DFT results

Formula	Symmetry	System	experiment	Functional	Remark	Result
Ta2Nb4AsP5	Cm	-	-	r2SCAN	-	E_f -1.03 eV/atom
MgVI₃Br	C2/m, monoclinic	-	-	rVV10	-	bulk modulus B_0 21 GPa
Ru2CuAl	Fm-3m	-	-	HSE06	-	bulk modulus B_0 226 GPa
AgHg₂BS₄	Pmn2₁, orthorhombic	-	-	BEEF-vdW	-	E_f -0.18 eV/atom
akimotoite (MgSiO3)	R-3	-	volume = 8.75 Å³/atom (diffraction)	PBEsol	-	volume per atom 8.8 A^3/atom
RbBa₂TaO₅	Immm, orthorhombic	-	-	LDA	-	calculated electronic band gap 3.18 eV
B2AsSb	R3m	+0.8% biaxial strain in the (0001) plane	-	WC	-	strain energy 1.921 meV per atom; mean in-plane stress σ_∥ (positive = tensile) 2.321 GPa
MnB₂	Cmmm, orthorhombic	-	MnB2 (P6/mmm): ordered moment = 2.6 μB (for Mn, 77 K)	r²SCAN+rVV10	not the ground state	electronic DOS in a window of about ±0.4 eV centered on the Fermi energy 0.419 states/eV per atom; spin polarization near the Fermi level 28.47 %; largest atomic spin magnetic moment 2.695 Bohr magnetons
HfZrTiN3	P3m1	-	-	r2SCAN	-	electronic DOS in a window of about ±0.2 eV centered on the Fermi energy 0.346 states/eV per atom; direction-averaged ω_p 6.890 eV; Drude plasma frequency for light polarized in the basal plane 6.920 eV; intraband plasma frequency ω_p (E ∥ c) 6.829 eV; directionally averaged resistivity–mean free path product 8.222 10⁻¹⁶ Ω m²; bulk resistivity × MFP, basal plane 7.803 10⁻¹⁶ Ω m²
NbCo₂Zn	Fm3̄m, cubic	(001)-plane biaxial strain: +1.2%	-	PBEsol+DMFT	-	largest lasting magnetic moment of any d shell in the paramagnetic regime 0.387 Bohr magnetons; max. d-shell μ_inst 1.735 Bohr magnetons; effective mass enhancement 1.687
CaAl2S4	R-3m	+4.5% shear strain between [1-100] and [0001]	-	r²SCAN+D3(BJ)	-	strain energy 2.187 meV per atom; shear component of the stress tensor 0.729 GPa
RbAuC₂	P4/mmm, tetragonal	uniaxial strain ε = -1.5% along [001]	-	r2SCAN	-	strain energy 7.563 meV per atom; applied uniaxial stress (σ > 0 for tension) -6.334 GPa
Ni₃Zn	Pm3̄m, cubic	in the unit cell of Ni₃Al	-	HSE06	without LO-TO splitting	top zone-centre optical mode 286 cm^-1
InSiO₃	P3̄1m, trigonal	-	-	HSE06	-	CBM effective mass 0.35 m_e
Li₂InYSe₄	P2/m, monoclinic	-	-	PBEsol	-	volume per atom 21.7 A^3/atom
InAl₆P₇	Imm2, orthorhombic	in the unit cell of InGa₆P₇	-	HSE06	-	calculated electronic band gap 2.02 eV
LaYTl₂S₄	P2/m, monoclinic	-	-	r2SCAN	-	mean S–neighbor distance (6 nearest neighbors) 3.051 Å
Au₂AgZn₄	R3̄m, rhombohedral	in the unit cell of Au₂CuZn₄	-	rev-vdW-DF2	-	calculated electronic band gap 0.00 eV
MgScHf	P3m1	-	-	HSE06	without LO-TO splitting	top zone-centre optical mode 233 cm^-1
TiOsCoGa	F-43m	-	-	HSE06	doubtful	calculated lowest direct band-gap energy E_dir 0.689 eV
Rb₂HgBi	Cmcm, orthorhombic	-	-	r²SCAN+SOC	-	electronic DOS in a window of about ±0.2 eV centered on the Fermi energy 0.498 states/eV per atom
BaSr₃Zn₂	P4mm, tetragonal	uniaxial strain ε = -1% along [001]	-	PBEsol	without LO-TO splitting	top zone-centre optical mode 116 cm^-1
ZnIn₂SnO₆	R3, rhombohedral	-	-	PBEsol+D3	-	Debye temperature (elastic) 430.1 K
Cd₂HfO₄	Cmmm, orthorhombic	-	-	r2SCAN	-	volume per atom 13.8 A^3/atom